crystal, space group, case, theory, remark, result, experimental value
HgSeTeZn, R3m, -, MACE-MPA-0 (machine-learned potential), -, formation enthalpy -0.2 eV/atom, -
Ni3PdSi2, P-3m1, -, GGA-PBE, -, volume per atom 12 Å^3/atom, -
ordered Ge0.5Si0.5O2, C2221, under biaxial strain of -1% in the (010) plane, DFT-LDA, -, volume per atom 13 Å^3/atom, -
Al3B3As4P2, Amm2, -, PBE+D3(BJ), -, computed bandgap energy 0.2 eV, -
AgBr2Co, R3m, -, GGA-PBEsol, -, volume per atom 24 Å^3/atom, -
rock-salt CdTe, -, -, PET-OMat-S (machine-learned potential), without LO-TO splitting, highest Γ-point phonon frequency 66 cm-1, CdTe (F-43m): highest zone-centre phonon = 141 cm⁻¹ (Raman scattering)
layered CoLiO2, R-3m, -, GGA-PBEsol, doubtful, computed bandgap energy 1.0 eV, -
NNaO2, Imm2, "ε_[010] = -1%, uniaxial", HSE06@PBE, -, computed minimum vertical band gap 4.601 eV, "unstrained NNaO2 (Imm2): optical gap = 3.14 eV (293.15 K, optical absorption edge)"
HfO6RuSr2, I4/m, under biaxial strain of -2% in the (100) plane, GGA-PBE, -, c 7.969 Å; ρ_calc 7.124 g/cc; mean NN distance 2.112 Å; distance from strontium to the closest atom in its first coordination shell 2.617 Å; longest Sr bond length in the first coordination shell 3.052 Å; ε_⊥ (normal to the (100) plane) 1.720 %, -
Ga2LaO6Y, I-42m, -, r²SCAN, doubtful, m_h* (harmonic average over directions) 0.869 m0, -
Ca3F8Pb, Cmmm, under biaxial strain of +3% in the (001) plane, PBE+D3(BJ), -, computed bandgap energy 4.9 eV, -
SSb2Te2, R3m, -, PET-OMat-S+D3(BJ) (machine-learned potential), -, lowest zone-centre optic mode frequency (negative when imaginary) 46.70 cm-1, -
rhombohedral YOF, R-3m, -1.2% biaxial strain in the (0001) plane, GGA-PBEsol, -, ε_⊥ (normal to the (0001) plane) 1.198 %, -
ordered Ti0.5Zr0.5O2, Pmmn, fixed HfZrO4 cell, GGA-PBE, -, m_h* (harmonic average over directions) 1.672 m0, -
AlInO3, R-3, -, HSE06@PBE, -, computed bandgap energy 4.0 eV, -
Sr2TiFeO6, Fm-3m, -1.5% uniaxial strain along [110], r²SCAN, doubtful, energy difference ΔE with respect to the unstrained lattice 0.610 meV atom⁻¹, -
Ni2Pt, Immm, "ε_[100] = -3%, uniaxial", PET-OMat-S (machine-learned potential), -, volume per atom 12 Å^3/atom, -
GeSn2C3, P3m1, at 2 GPa, DFT-LDA, -, volume per atom 14 Å^3/atom, -
C2HfSi, R3m, -, AM05, doubtful, conduction-band effective mass 0.60 m0, -
C2SiV, P63mc, fixed ZrSiC2 cell, GGA-PBEsol, -, DOS within ~0.2 eV of E_F 0.646 states/eV per atom, -
trigonal Te, P3121, strained +3% in shear between [1-100] and [0001], PBE+D3(BJ), without LO-TO splitting, highest Γ-point phonon frequency 131 cm-1, "unstrained Te (hexagonal (trigonal) tellurium, P3121): highest zone-centre phonon = 141.1 cm⁻¹ (Raman)"
α-Ga2O3, R-3c, under biaxial strain of -1.6% in the (0001) plane, GGA-PBEsol, -, cell parameter a 4.926 Å; c 13.63 Å; ρ_calc 6.522 g/cc; mean NN distance 1.916 Å; distance from oxygen to the closest atom in its first coordination shell 1.916 Å; longest O bond length in the first coordination shell 2.067 Å, "unstrained Ga2O3 (α (corundum type), R-3c): a = 4.979, c = 13.429 Å (297 K, X-ray diffraction); unstrained Ga2O3 (α, R-3c): density = 6480 kg/m³"
GaAlAsSb, P3m1, +2% biaxial strain in the (0001) plane, GW (G0W0 from PBE), -, computed minimum vertical band gap 0.493 eV, -
alpha-AlLiO2, -, "+1% [0001] uniaxial strain, lateral dimensions fixed", GGA-PBEsol, -, "energy difference ΔE with respect to the unstrained lattice 0.482 meV atom⁻¹; uniaxial stress (+ tensile, − compressive) 2.535 GPa", -
Pt3Ta, Pm-3m, -, MACE-MPA-0 (machine-learned potential), -, longitudinal sound speed in the polycrystalline material 4.079 km/s; polycrystalline shear wave velocity 1.841 km/s; θ_D^el 246.0 K, -
CuLuSn, P63mc, "(10-10) biaxial strain, ε_∥ = +1.6%, ε_⊥ = 0", r²SCAN, -, mean NN distance 2.741 Å; distance from tin to the closest atom in its first coordination shell 2.687 Å; longest Sn bond length in the first coordination shell 3.257 Å, -
zinc-blende CdSe, F-43m, "+3% [001] uniaxial strain, lateral dimensions fixed", GGA-PBE, -, mean NN distance 2.713 Å; distance from cadmium to the closest atom in its first coordination shell 2.713 Å; longest Cd bond length in the first coordination shell 2.713 Å, -
CaZrO3, P3m1, -1% biaxial strain in the (0001) plane, GGA-PBE, -, "energy difference ΔE with respect to the unstrained lattice 2.562 meV atom⁻¹; average in-plane normal stress (+ tensile, − compressive) -3.237 GPa", -
ordered Sn0.5Ge0.5O2, -, nanosheet, GGA-PBEsol, -, ionization potential 8.5 eV, -
CdSSeSn, R3m, -, PET-OMat-S (machine-learned potential), -, formation enthalpy -0.4 eV/atom, -
AlInN4Sc2, Cmmm, -, PET-MAD-S 1.6 (machine-learned potential), -, energy relative to the P2/m ordering 7.217 meV atom⁻¹, -
SbScSe2Te, R3m, -, PBE+D3(BJ), -, volume per atom 26 Å^3/atom, -